GGA-PBEsol predicts that CoAuNi (space group I4mm) has a longitudinal sound velocity vl (polycrystalline) of 4.690 km/s, a vt (polycrystal) of 2.337 km/s and a θD from elastic constants of 334.2 K.
GGA-PBEsol predicts that Y2Ga2AlN5 (space group R-3m) (remark: without LO-TO splitting) has a highest-frequency Γ mode without LO–TO splitting of 655 cm⁻¹.
HSE gives MoN (space group P63/mmc) (-1.2% biaxial strain in the (10-10) plane) a lowest zone-center optical phonon frequency (negative if imaginary) of 125.7 cm⁻¹.
r²SCAN predicts that HgZn3Te4 (mercury zinc telluride) (space group P-43m, cubic) has a V/N of 30.2 Å^3/atom.
HISS+SOC gives BeO (beryllium oxide) (space group Fm-3m, cubic) a computed minimum direct band gap of 12.27 eV. Experimentally, BeO (wurtzite, P63mc) has a band gap of 10.6 eV.
PET-OMat-S (machine-learned potential) gives Si3As4 (space group P63/m) (remark: without LO-TO splitting) a highest-frequency Γ mode without LO–TO splitting of 389 cm⁻¹.
HSE gives Ba2ScAuO6 (barium scandium gold oxide) (space group Fm-3m, cubic) (remark: doubtful) a direction-averaged hole mass mh (harmonic mean) of 3.378 m_0.
PET-OMAD-S (machine-learned potential) predicts that LaAgGa6 (space group P4/mmm) has a V/N of 19.4 Å^3/atom.
HSE predicts that ScNbO4 (scandium niobate) (space group Cmc21, orthorhombic) ((001) in-plane biaxial strain of +2.4%, no out-of-plane cell relaxation) (remark: without LO-TO splitting) has a highest-frequency Γ mode without LO–TO splitting of 962 cm⁻¹.
r²SCAN predicts that MgRhZn intermetallic (space group I4mm, tetragonal) has a basal-plane ρe-ph at room temperature of 12.04 μΩ cm, a phonon resistivity ρph parallel to c at room temperature of 7.495 μΩ cm, an electron-phonon coupling strength λ of 0.234 and an electronic MFP λe (T = 300 K) of 14.75 nm.
GGA-PBEsol predicts that Ga3Al3B2P8 (space group R3m, rhombohedral) (remark: doubtful) has a static relative permittivity of 11.4.
r²SCAN gives KCuO2 (space group Cmcm) (remark: without LO-TO splitting) a highest-frequency Γ mode without LO–TO splitting of 685 cm⁻¹.